Calculated properties

* orthorhombic SnSe (Pnma), strained +1.2% in shear between [100] and [010]: DFT-LDA (remark: doubtful) electron effective mass 0.10 m_e
* C8H8BrNO2 (P21): r2SCAN+D3(BJ)-ATM volume 10 Å³/atom [experiment: volume = 10.97 Å³/atom (296 K, diffraction)]
* Fe$_{2}$PtNiSi$_{4}$ (Amm2): PET-OMat-S (machine-learned potential) volume 12 Å³/atom
* SrPdTe (I41md): PET-OMat-S (machine-learned potential) elastic constant C44 13.26 GPa, Poisson's ratio (Hill average) 0.341, longitudinal speed of sound in a polycrystal 3.389 km/s, transverse speed of sound in a polycrystal 1.663 km/s, elastic Debye temperature 183.8 K
* MgHg$_{2}$Be$_{2}$Se$_{5}$ (I-4m2): AM05 (remark: doubtful: it includes the strain energy of another functional's geometry) formation energy -0.6 eV/atom
* GaIn$_{4}$AsSb$_{4}$ (R3m): DFT (r2SCAN) volume 33 Å³/atom
* Au3AgIn3Sb2 (C2221): DFT (PBEsol) volume 23 Å³/atom
* PtTe$_{2}$ (Pa-3): DFT (PBEsol) shear modulus (Hill average) 29.73 GPa, Young's modulus (Hill average) 81.62 GPa, elastic constant C11 145.8 GPa, elastic constant C12 87.66 GPa, elastic constant C44 30.15 GPa, Poisson's ratio (Hill average) 0.373
* chalcopyrite-type CuPN$_{2}$, -1.6% uniaxial strain parallel to [001]: hybrid DFT (HSE06) mean transverse strain 0.631 %
* ZnSiO$_{3}$ (R32): DFT (PBEsol) lattice constant a 4.916 Å, lattice constant c 12.77 Å, density 5.271 g/cm³, mean distance to the nearest neighbour 1.838 Å, shortest distance from O to its first shell of neighbours 1.789 Å, longest distance from O to its first shell of neighbours 1.946 Å [experiment: ZnSiO3 (ilmenite, R-3): density = 5.253 g/cm³ (X-ray density, powder X-ray diffraction)]
* ScHf2NbO8 (I-4m2), on the lattice of AlHf2NbO8: LMBJ electron effective mass 1.46 m_e
* spinel CoNi$_{2}$O$_{4}$ (Fd-3m): DFT (r2SCAN) formation energy -1.2 eV/atom
* PdGeS$_{2}$Te (C2/m): r2SCAN+rVV10 computed smallest direct gap 1.081 eV
* C (R-3m): vdW-DF3-opt1 volume 9 Å³/atom [experiment: C (Fd-3m): volume = 5.67 Å³/atom (diffraction)]
* FeTi$_{2}$Ge$_{2}$ (P4/mbm): PBEsol+DMFT largest lasting moment of a d shell in the paramagnet 0.924 μB, largest instantaneous moment of a d shell 1.909 μB, mass enhancement of the quasiparticles 2.077
* MgZnO$_{2}$ (C2/m), under 16 GPa pressure: DFT (PBEsol) volume 9 Å³/atom
* Ag$_{2}$AsOF$_{5}$ (Imm2), biaxially strained by +2% in the (001) plane: PBEsol+D3 computed band gap 1.5 eV
* FePt$_{2}$Ni (P4/mmm), biaxially strained by +1.5% in the (001) plane: DFT (r2SCAN) lattice constant a 3.912 Å, lattice constant c 3.577 Å, density 15.31 g/cm³, mean distance to the nearest neighbour 2.651 Å, shortest distance from Ni to its first shell of neighbours 2.651 Å, longest distance from Ni to its first shell of neighbours 2.766 Å [experiment: unstrained FePt2Ni (ferronickelplatinum, P4/mmm): a = 3.871, c = 3.635 Å, density = 15.39 g/cm³ (calculated from X-ray cell)]
* In$_{3}$Ga$_{5}$P$_{5}$As$_{3}$ (Pmm2): DFT (r2SCAN) hole mass (harmonic mean over directions) 0.193 m_e, median energy of the optical transitions 4.460 eV
* Ba$_{2}$RhPdSn$_{4}$ (Amm2), biaxially strained by +1.5% in the (100) plane: DFT (PBEsol) volume 27 Å³/atom
* Mg4La2PtLi (Amm2): AM05 density of states within about 0.2 eV of the Fermi level 0.617 states/eV per atom
* MgCd$_{3}$S$_{4}$ (R3m): vdW-DF-C09 hole mass (harmonic mean over directions) 0.388 m_e
* WRh$_{2}$ (I4/mmm): DFT (r2SCAN) computed band gap 0.0 eV
* CeSF (P6$_{3}$/mmc): DFT (PBEsol) spin polarisation near the Fermi level 96.81 %, largest spin moment on one atom 0.922 μB